PBEsol gives Ca2HgSi (Fm-3m) a volume per atom of 24.0 Å^3/atom.
MACE-MPA-0 (machine-learned potential) gives NaSbTi2O6 (C2/m) a volume per atom of 15.5 Å^3/atom.
HSE06 predicts that Sr2TiNbO6 (No. 87) (in the unit cell of Sr2AlNbO6) has a computed band gap of 0.00 eV.
r²SCAN predicts that Sr2ScNbO6 (Fm-3m) (on the lattice of Sr2AlNbO6) has a lowest Γ-point phonon frequency excluding acoustic modes (imaginary reported as negative) of -200.9 1/cm, a ⟨ε∞⟩ of 4.503, a mean long-wavelength refractive index of 2.122 and a refractive index difference ne − no of 0.000.
PBEsol predicts that AgInSnTe4 (No. 82) has a Debye temperature (elastic) of 161.6 K.
HSE06 gives YZrIr2Al (No. 119) (-2.4% axial strain in the [001] direction) (remark: doubtful) an energy relative to the unstrained structure of 5.374 meV per atom.
r²SCAN predicts that HfO2 (P42/nmc) (at 7.5 GPa) has a volume per atom of 10.6 Å^3/atom. In experiments on HfO2 (P21/c) at ambient pressure, the volume is 11.53 Å³/atom (diffraction).
PBEsol gives Sc2NiGa3 (No. 156) a density of states within about 0.2 eV of the Fermi energy of 0.611 states/eV per atom, a G_VRH of 52.79 GPa, a polycrystalline Young's modulus (Hill) of 134.0 GPa, a single-crystal elastic constant C11 of 185.4 GPa, a single-crystal elastic constant C12 of 83.23 GPa and a single-crystal elastic constant C13 of 67.56 GPa.
PBEsol predicts that ZnGaAlS2O2 (C2) has an effective mass of electrons of 0.28 m_0.
LDA predicts that CuInTe2 (I-42d) (remark: doubtful: it includes the strain energy of another functional's geometry) has an enthalpy of formation of -0.21 eV/atom. In the lab, it shows a formation enthalpy of -107.1 kJ/mol.
PET-OMAD-S (machine-learned potential) predicts that BaSr (Pm-3m) has a compression modulus of 10 GPa.
PBEsol gives Hf3NbCN3 (No. 71) a density of states within about 0.2 eV of the Fermi energy of 0.288 states/eV per atom, a G_VRH of 180.9 GPa, a polycrystalline Young's modulus (Hill) of 448.4 GPa, a VRH Poisson's ratio of 0.239, a longitudinal acoustic velocity (polycrystalline average) of 6.506 km s⁻¹ and an aggregate shear-wave velocity VS of 3.810 km s⁻¹.
EAM (force field) gives hcp aluminium (No. 194) (+1.6% axial strain in the [0001] direction) (remark: without LO-TO splitting) a maximum zone-center phonon frequency (no LO-TO splitting) of 278 1/cm.
HSE06 gives RhAg2 (No. 139) a density of states within about 0.2 eV of the Fermi energy of 0.379 states/eV per atom, a DOS spin polarization near EF of -34.78 % and a largest single-site spin moment (m_max) of 1.312 Bohr magnetons.
LDA+U gives Cd2MnS3 (No. 186) ((11-20) biaxial strain, ε = +3%) (remark: not the ground state) a magnetization M of 0.83 μB per atom.
PET-OMAD-S (machine-learned potential) gives In3GaP2Sb2 (Cm) a lowest Γ-point phonon frequency excluding acoustic modes (imaginary reported as negative) of 33.26 1/cm.
r2SCAN+D3(BJ) gives Na2BaSrP2 (P-4m2) a lowest Γ-point phonon frequency excluding acoustic modes (imaginary reported as negative) of 69.09 1/cm, a ⟨ε∞⟩ of 5.628 and a mean long-wavelength refractive index of 2.372.
PBEsol predicts that AgSbF6 (R-3) (at 6 GPa) has a lowest Γ-point phonon frequency excluding acoustic modes (imaginary reported as negative) of 78.77 1/cm, a ⟨ε∞⟩ of 2.820 and a mean long-wavelength refractive index of 1.679.
PBEsol gives Ta10VCr (No. 12) a lowest Γ-point phonon frequency excluding acoustic modes (imaginary reported as negative) of 85.92 1/cm.
PBEsol gives ZrGaAl2 (No. 139) a single-crystal elastic constant C13 of 45.39 GPa, a single-crystal elastic constant C33 of 212.6 GPa, a single-crystal elastic constant C44 of 88.20 GPa, an intraband plasma frequency ωp (isotropic average) of 4.741 eV, an in-plane Drude plasma frequency of 4.906 eV and a c-axis Drude plasma frequency of 4.392 eV.
PBEsol predicts that Sr2BN2H (No. 166) has a compression modulus of 41 GPa.
rSCAN gives TaIrSn (No. 216) a computed band gap of 1.16 eV. When TaIrSn (F-43m) is measured, the optical gap is 2.4 eV (diffuse reflectance).
LDA gives GeN (No. 58) (remark: doubtful) a static k value of 11.0.
PBEsol gives ferroelectric lithium metatantalate (No. 161) ((10-10) biaxial strain, ε = +1.6%) an energy relative to the unstrained structure of 4.796 meV per atom and an average in-plane normal stress (+ tensile, − compressive) of 4.493 GPa.